Calculated properties

hexagonal PtZn in P6_3/mmc, No. 194 / DFT (PBEsol) / minimum optical phonon frequency ω_min at the Γ point (imaginary modes negative) 99.15 cm⁻¹
AgCuIn2Se2S2 in P-4, +0.8% biaxial strain in the (100) plane / PBEsol0 / calculated energy gap 1.57 eV
NiZnTi2O6 in R3 / SevenNet-0 (machine-learned potential) / elastic stiffness c44 40.76 GPa / Hill-averaged Poisson ratio 0.349 / longitudinal sound velocity v_l (polycrystalline) 6.743 km/s / transverse sound velocity v_t of the polycrystalline aggregate 3.248 km/s / elastic Debye temperature θ_D 496.1 K
LaVMo2 in P2/m, on the lattice of HfVMo2 / DFT (PBEsol) / minimum optical phonon frequency ω_min at the Γ point (imaginary modes negative) 88.25 cm⁻¹
hexagonal boron nitride in P-6m2, No. 187, +4.5% (0001) biaxial strain, out-of-plane dimension fixed / GW (G₀W₀@PBE) / calculated E_g (direct) 5.604 eV [experiment: BN (hexagonal (layered), P63/mmc): smallest direct gap 6.42 eV (film, 300 K, photocurrent excitation spectroscopy)]
rhombohedral lithium orthotellurate in R-3, No. 148, +2.4% (0001) biaxial strain / GLLB-SC / calculated E_g (direct) 5.932 eV
trigonal HfSSe in P3m1, No. 156, +3% shear deformation between [1-100] and [11-20] / DFT-LDA / calculated E_g (direct) 1.290 eV
rock salt lanthanum monosulfide / r2SCAN meta-GGA / electronic density of states near the Fermi level (within about 0.2 eV) 0.545 states/eV per atom / average Fermi velocity 7.351 10⁵ m/s
Sr2SiN2Cl2 in C2/m / SevenNet-0 (machine-learned potential) / volume per atom 23.1 Å³ per atom
orthorhombic PbSrHf2O6 in Pmm2, No. 25 / DFT (PBEsol) / calculated E_g (direct) 3.244 eV
rhombohedral TlAg3O2 in R-3m, No. 166, external pressure of 7.5 GPa / DFT (PBEsol) / a-axis length 5.920 Å / lattice constant c 10.38 Å / volumetric mass density 8.859 g/cc / average nearest-neighbor distance ⟨d_NN⟩ 2.084 Å / mean bond length between the Tl site and its 2 nearest neighbours 2.369 Å
monoclinic HfPtSe4 in P2/m, No. 10, -3.6% (100) biaxial strain / rVV10 / calculated energy gap 0.00 eV